RbKAuAs [P21/m], -2.25% biaxial strain in the (010) plane, other dimensions held by SG4 (remark: doubtful) → mean high-frequency relative permittivity 7.215, polarization-averaged long-wavelength refractive index 2.686
Fr2TlInCl6 [Fm-3m] by AK13 → mean high-frequency relative permittivity 2.739, polarization-averaged long-wavelength refractive index 1.655, Δn (n_e − n_o) 0.000
SrCaMgP2 [Cmc21] by GGA-PBEsol (remark: doubtful) → mean high-frequency relative permittivity 8.322, polarization-averaged long-wavelength refractive index 2.885
Cd2SnO4 (cadmium stannate) [C2/m] by GGA-PBEsol (remark: doubtful) → mean high-frequency relative permittivity 5.900, polarization-averaged long-wavelength refractive index 2.429
In2Al5As7 [R3m] by GGA-PBEsol (remark: doubtful) → mean high-frequency relative permittivity 10.73, directionally averaged lattice thermal conductivity κ_L at 300 K 17.42 W/m·K, κ_L (⊥ c, 300 K) 21.22 W/m·K, κ_L along the c axis at 300 K 9.837 W/m·K, direction-averaged lattice contribution to the thermal conductivity at 300 K with every element isotopically pure 17.44 W/m·K, polarization-averaged long-wavelength refractive index 3.276
SnO2 [P3221] by r2SCAN+D3(BJ)-ATM → mean high-frequency relative permittivity 3.595, polarization-averaged long-wavelength refractive index 1.896, Δn (n_e − n_o) 0.038; vs experiment: SnO2 (P42/mnm): electronic permittivity = 4.05 (average over crystal directions), refractive index = 2 (at 589 nm); SnO2 (cassiterite (tetragonal), P42/mnm): size of the birefringence = 0.096
BeAg2IBr3 [Cm] by GGA-PBEsol → mean high-frequency relative permittivity 4.126, polarization-averaged long-wavelength refractive index 2.031
SbAsN6 [R3], +1% uniaxial strain along [11-20] by GGA-PBEsol (remark: doubtful) → mean high-frequency relative permittivity 10.68, polarization-averaged long-wavelength refractive index 3.268
Ra2AsI [R-3m], -3% uniaxial strain along [11-20], other dimensions held by GGA-PBEsol (remark: doubtful) → mean high-frequency relative permittivity 6.491, polarization-averaged long-wavelength refractive index 2.548
Cs2GeF2Cl4 [I4/mmm], +2% biaxial strain in the (001) plane by GGA-PBEsol → mean high-frequency relative permittivity 2.569, polarization-averaged long-wavelength refractive index 1.603, Δn (n_e − n_o) -0.064
SrGeP2O8 [C2/m], -1% uniaxial strain along [010] by r2SCAN+D3(BJ)-ATM → mean high-frequency relative permittivity 2.797, polarization-averaged long-wavelength refractive index 1.672
SnGe3Si2N8 [R-3m] by GGA-PBEsol (remark: doubtful) → mean high-frequency relative permittivity 6.554, directionally averaged lattice thermal conductivity κ_L at 300 K 29.64 W/m·K, κ_L (⊥ c, 300 K) 28.78 W/m·K, κ_L along the c axis at 300 K 31.36 W/m·K, direction-averaged lattice contribution to the thermal conductivity at 300 K with every element isotopically pure 31.02 W/m·K, polarization-averaged long-wavelength refractive index 2.560
Cd2Zn3S2Se3 [Imm2], -2.25% uniaxial strain along [010], other dimensions held by GGA-PBEsol (remark: doubtful) → mean high-frequency relative permittivity 7.135, polarization-averaged long-wavelength refractive index 2.671
Li2CaMgBrCl5 [P1] by GGA-PBEsol → mean high-frequency relative permittivity 3.103, polarization-averaged long-wavelength refractive index 1.761
SrLaNaSSe2 [Cmcm] by r²SCAN → mean high-frequency relative permittivity 5.355, polarization-averaged long-wavelength refractive index 2.314
BaPbBO3Br [P3] by LDA → mean high-frequency relative permittivity 3.379, polarization-averaged long-wavelength refractive index 1.838, Δn (n_e − n_o) -0.020
TiSi2C3 [P3m1] by GGA-PBEsol (remark: doubtful) → mean high-frequency relative permittivity 12.01, directionally averaged lattice thermal conductivity κ_L at 300 K 71.94 W/m·K, κ_L (⊥ c, 300 K) 100.2 W/m·K, κ_L along the c axis at 300 K 15.33 W/m·K, direction-averaged lattice contribution to the thermal conductivity at 300 K with every element isotopically pure 79.49 W/m·K, polarization-averaged long-wavelength refractive index 3.466
ScInCaSe3 [Cmcm] by GGA-PBEsol (remark: doubtful) → mean high-frequency relative permittivity 9.614, polarization-averaged long-wavelength refractive index 3.101
InAl3P2As2 [R3m], +1% biaxial strain in the (0001) plane by r2SCAN+D3(BJ)-ATM → mean high-frequency relative permittivity 8.362, polarization-averaged long-wavelength refractive index 2.892, Δn (n_e − n_o) 0.001
Ga3P2Sb [Imm2] by GAM (remark: doubtful) → mean high-frequency relative permittivity 11.14, polarization-averaged long-wavelength refractive index 3.337
Sr2ScTaO6 [R-3] by N12 → mean high-frequency relative permittivity 4.593, polarization-averaged long-wavelength refractive index 2.143, Δn (n_e − n_o) -0.019
La2YScO6 [P-6m2] by r²SCAN → mean high-frequency relative permittivity 3.536, polarization-averaged long-wavelength refractive index 1.880, Δn (n_e − n_o) 0.238
K2ThSnSe4 [P2/m] by r2SCAN+D3(BJ)-ATM → mean high-frequency relative permittivity 6.081, polarization-averaged long-wavelength refractive index 2.466
wurtzite-stannite MgCu2SiSe4, +6.75% shear strain between [010] and [100] by r2SCAN+D3(BJ) (remark: doubtful) → mean high-frequency relative permittivity 7.098, polarization-averaged long-wavelength refractive index 2.664